Calculated properties

Formula & Symmetry & Case & experiment & Theory & Remark & Largest spin moment on one atom [μB] \\
\hline
SrMnO$_3$ (strontium manganite) & P6$_3$/mmc & - & SrMnO3 (Pm-3m): ordered moment 2.6 μB (for Mn, 77 K, neutron diffraction) & PBE & not the ground state & 2.798 \\
double perovskite strontium nickel molybdate & I4/m & - & ordered moment 1.92 μB (for Ni, 2 K, neutron powder diffraction) & PBEsol & - & 1.559 \\
Cs$_3$CoF$_6$ & Fm$\bar{3}$m & - & - & PBE & not the ground state & 3.003 \\
Na$_5$LiF$_6$ & P$\bar{3}$m1 & neutral fluorine monovacancy (site 2 of 3), 36-atom supercell & - & vdW-DF-cx & - & 0.142 \\
Cd$_2$SSe & P3m1 & neutral cadmium monovacancy (next to 1 S and 3 Se), 32-atom supercell & - & PBEsol & - & 0.019 \\
CrBr$_2$Cl & - & two-dimensional structure & - & HSEsol & - & 3.001 \\
InGaZnO$_4$ (IGZO) & R3m & phosphorus substituting for oxygen (next to 1 Ga and 3 In), 1 out of 16 & - & PBE & - & 0.269 \\
stannite CCoTS & - & - & - & WC & - & 2.065 \\
CsRbKCrF$_6$ & F$\bar{4}$3m & - & - & HSE06 & - & 2.857 \\
B1 lead(II) sulfide & - & neutral antisite sulfur on the lead sublattice, 32-atom supercell & - & PBE & - & 0.528 \\
HfZrV$_2$S$_8$ & P1 & - & - & HSE06 & - & 1.368 \\
α-Sr$_2$VO$_4$ (001) & I4/mmm & d$_{slab}$ = 6.3 Å & - & HSE06 & - & 0.799 \\
VCrCl$_6$ & R3 & two-dimensional structure, 2-layer-thick film & - & rev-vdW-DF2 & - & 2.866 \\
fluorite-type strontium chloride & Fm$\bar{3}$m & lutetium substituting for strontium, 1 out of 16 & - & r²SCAN & - & 0.416 \\
AuCrO2 & R-3m & - & - & vdW-DF-C09 & - & 2.811 \\
Sn$_2$Ge$_3$SiN$_8$ & C2 & neutral germanium monovacancy (site 1 of 2), 28-atom supercell & - & PBE & doubtful & 0.509 \\
cubic europium difluoride (111) & - & d$_{slab}$ = 10.0 Å & - & PBEsol & - & 6.663 \\
MnBiSbTe$_4$ & R3m & two-dimensional structure, 1 ML & - & PBE+D3(BJ) & - & 4.144 \\
In$_2$Ga$_2$AlAs$_5$ & R3m & neutral antisite aluminum on the arsenic sublattice (next to 1 Al and 3 In), 40-atom supercell & - & revPBE & - & 0.000 \\
zinc blende cadmium telluride & - & antimony substituting for cadmium, 1 out of 16 & - & PBE & - & 0.337 \\
Ag2Cr3Se5STe & P31m & - & - & r²SCAN & - & 0.871 \\
Ni$_8$CO & P4/mmm & - & - & PBEsol & - & 0.642 \\
FePO$_3$ & R3m & - & - & LDA & - & 3.911 \\
CeTe3 & Cmcm & sheet, 1 layer & - & PBE+D3(BJ) & - & 0.708 \\